Calculated properties

According to DFT-r2SCAN, Ca4ScS5 (I4/mmm) has an electric field gradient Vzz at Sc of -2.35 ×10²¹ V/m², an electric field gradient asymmetry η at the scandium nucleus of 0.00, a magnitude of e²qQ/h at the Sc site of 12.5 MHz and a maximum scandium nuclear quadrupole resonance (NQR) frequency of 2.67 MHz.
According to DFT-r2SCAN, monoclinic La2ZnPdO6 (P2_1/c) has a mean La Bader volume of 17.6 Å^3, a mean Zn Bader volume of 8.1 Å^3, a mean Pd Bader volume of 10.6 Å^3 and a mean O Bader volume of 11.8 Å^3.
According to r²SCAN+rVV10, ZrTe2At2 (P-1) has a 4d-projected electron count per Zr site in the occupied bands of 2.9, an occupied Zr 4d band center relative to the valence band maximum of -2.31 eV, a 5s-projected electron count per Te site in the occupied bands of 1.9, an occupied Te 5s band center relative to the valence band maximum of -11.04 eV, a 5p-projected electron count per Te site in the occupied bands of 4.1 and an occupied Te 5p band center relative to the valence band maximum of -2.71 eV.
According to DFT-r2SCAN, tetragonal Ni8Al (I4/mmm) has a shortest Ni–Ni distance of 2.45 Å and a nearest-neighbour Ni–Al distance of 2.48 Å.
According to DFT-r2SCAN, SrAgAs (P63/mmc) has an ab-plane hole mass of 0.13 m_0 and a hole effective mass along c of 0.83 m_0.
According to DFT-r2SCAN, tetragonal Sr2Cu4AgSb3 (P-4m2) has a Sr 4d projected DOS at the Fermi level (states/eV per Sr atom) of 0.23, a Cu 3d projected DOS at the Fermi level (states/eV per Cu atom) of 0.11, an Ag 4d projected DOS at the Fermi level (states/eV per Ag atom) of 0.038, a Sb 5s projected DOS at the Fermi level (states/eV per Sb atom) of 0.016 and a Sb 5p projected DOS at the Fermi level (states/eV per Sb atom) of 0.39.
At the r²SCAN+rVV10 level, monoclinic C6H20N2O8P2 (P2_1/c) shows a V/N of 8 Å^3/atom. As measured, it has a volume of 8.25 Å³/atom (293 K, diffraction).
At the DFT-r2SCAN level, orthorhombic YTa3O9 (Pnma) shows an E above hull of 13 meV per atom, a crystal binding energy relative to isolated atoms of 7.42 eV atom⁻¹, a density of 8.51 g/cm^3 and a formation energy with SOC of -3.295 eV atom⁻¹.